Computed values

Experimentally, TiO2 (anatase, I41/amd) has a smallest direct gap of 3.5 eV. PBEsol0 predicts that TiO₂ (space group P4₂/nmc) has a computed smallest direct gap of 4.764 eV. MACE-MPA-0 (machine-learned potential) gives CrFeNiCu (space group P4mm) a bulk modulus of 167 GPa. PET-MAD-S 1.6 (machine-learned potential) gives Sn3GeSi6 (space group R3m) a lowest optical phonon at the zone centre (negative if imaginary) of 40.71 cm⁻¹. PBEsol gives SnSi₇C₈ (space group P3m1) (-3% uniaxial strain along [0001]) a static dielectric constant of 11.0. MACE-MPA-0+D3(BJ) (machine-learned potential) predicts that InGaS2 (space group R3m) has a formation energy of -0.65 eV/atom. Measurements on unstrained FeBr2 (P-3m1) find a saturation moment per atom of 1.416 μB (in a saturating field, 4.2 K, magnetization above the metamagnetic transition at 3.15 T). rev-vdW-DF2 predicts that CdI2-type FeBr₂ (+1% uniaxial strain along [11-20], other dimensions held) has a net magnetic moment of 1.33 μB/atom. PBE predicts that SrPbSn₂O₆ (space group I4̄2m) (+2% uniaxial strain along [001]) has an energy relative to the unstrained cell of 2.956 meV/atom and a uniaxial stress, positive in tension of 3.493 GPa. GFN1-xTB (tight binding) predicts that wurtzite GaP (space group P6₃mc) (-1% uniaxial strain along [11-20]) has a lowest optical phonon at the zone centre (negative if imaginary) of 71.42 cm⁻¹. LDA predicts that Cr4ZnSnC2 (space group P-6m2) (on the lattice of Cr4ZnGeC2) has a density of states within about 0.2 eV of the Fermi level of 0.914 states/eV per atom and a largest spin moment on one atom of 0.001 μB. Experimentally, unstrained TiAg (P4/mmm) has a volume of 17.17 Å³/atom (diffraction). PBEsol gives B11 TiAg (space group P4/nmm) (+0.75% uniaxial strain along [001]) a volume of 16.7 Å³/atom. When YSi2 (P6/mmm) is measured, the volume is 17.71 Å³/atom (diffraction). PBEsol predicts that YSi₂ (space group P6/mmm) has a volume of 18.6 Å³/atom. GW (G0W0 from LDA) predicts that antifluorite Be₂C has a computed smallest direct gap of 5.418 eV. PBE predicts that HoN (space group Fm3̄m) (remark: doubtful) has a density of states within about 0.2 eV of the Fermi level of 6.676 states/eV per atom and a spin polarisation near the Fermi level of -99.50 %. r2SCAN gives HfZrN₂O (space group Cm) a formation energy of -2.47 eV/atom. PET-MAD-S 1.6 (machine-learned potential) gives Ba₃Sn₂ (space group P4₃2₁2) (+0.5% uniaxial strain along [001]) an energy relative to the unstrained cell of 0.146 meV/atom and a uniaxial stress, positive in tension of 0.236 GPa. PBE+D3(BJ) gives TiVS₂Te₂ (space group P3m1) a volume of 21.0 Å³/atom.